Calculated properties

Compound, Space group, Theory, Position of the strongest Raman peak [cm-1], Area percentage of the strongest Raman peak, Scattering efficiency of the strongest Raman line [×10⁻⁹ per cm per sr], sum of the scattering efficiencies of all Raman lines [×10⁻⁹ per cm per sr], ⟨ε_∞⟩, experimental value
Na4Al3Si3O12Cl, P-43n, DFT (r2SCAN), 469, 52, 15, 30, 2.21, -
Ga5P3Se3, Pmm2, DFT (r2SCAN), 108, 26, 1500, 5800, 8.18, -
Tl3V5O14, P31m, DFT (r2SCAN), 377, 10, 450, 4400, 4.96, -
low clinoenstatite magnesium metasilicate, -, DFT (r2SCAN), 1011, 14, 10, 71, 2.74, "MgSiO3 (Pbca): electronic permittivity = 2.76 (along a, 60 K, polarised infrared reflectance)"
InPSe3S, P1, r²SCAN+rVV10 and r²SCAN, 170, 27, 3600, 13000, 6.32, -
BaCaZnAs2, Cmc21, r²SCAN+rVV10 and r²SCAN, 65, 14, 920, 6400, 9.62, -
NaLi2Sb, Fm-3m, DFT (r2SCAN), 300, 100, 350, 350, 7.76, -
Li4Ga3Si3O12Br sodalite, -, DFT (r2SCAN), 544, 70, 69, 100, 2.57, -